compound & symmetry & case & theory & remark & mean atomic volume [A^3/atom] & expt. \\
\hline
MgZnSe$_{2}$ & P3m1, trigonal & under uniaxial strain of +1% in the [1-100] direction & MACE-MPA-0 (machine-learned potential) & - & 26 & - \\
SnSiO$_{4}$ & P2$_{1}$, monoclinic & - & GGA-PBE & - & 17 & - \\
Ti$_{2}$NbN$_{3}$ & P-3m1, trigonal & +2.4% (0001) biaxial strain & PET-OMat-S (machine-learned potential) & - & 10 & - \\
FeSb$_{2}$ & Pnnm, orthorhombic & starting from orthorhombic Pnnm & GGA-PBEsol & - & 19 & volume 20.32 Å³/atom (diffraction) \\
Au$_{3}$Pd$_{2}$Cu$_{2}$Al$_{2}$ & P3m1, trigonal & under uniaxial strain of -0.75% in the [0001] direction & SevenNet-0 (machine-learned potential) & - & 15 & - \\
SnPBr & P3m1 & - & DFT-LDA & - & 25 & - \\
LiAuB$_{2}$C$_{2}$ & P-3m1, trigonal & - & rev-vdW-DF2 & - & 10 & - \\
κ-carbide AlCo$_{3}$C & - & - & GGA-PBE & - & 10 & - \\
ErRh₃C & Pm3̄m & - & MACE-MPA-0 (machine-learned potential) & - & 14 & - \\
AgCu11Al4 & P-4m2 & - & EAM (force field) & doubtful: it relaxed to a cell whose proportions differ from the given one's by over 8% & 14 & - \\
TiCuAl$_{2}$ & Imm2, orthorhombic & under uniaxial strain of +3% in the [010] direction & GGA-PBEsol & - & 15 & - \\
W3Mo & P2/m & - & DFT-LDA & - & 15 & - \\
Sr$_{2}$Mn$_{2}$ZnSb$_{3}$ & I4mm, tetragonal & - & GGA-PBEsol & - & 25 & - \\
MgZn3O4 & Pmm2 & +1.6% uniaxial strain along [100] & rigid-ion Morse (force field) & - & 12 & - \\
TiSiO$_{4}$ & F-43m, cubic & under an applied pressure of 5 GPa & rigid-ion Morse (force field) & - & 19 & - \\
HfTi$_{2}$O$_{6}$ & I4/mmm, tetragonal & - & GGA-PBEsol & - & 10 & - \\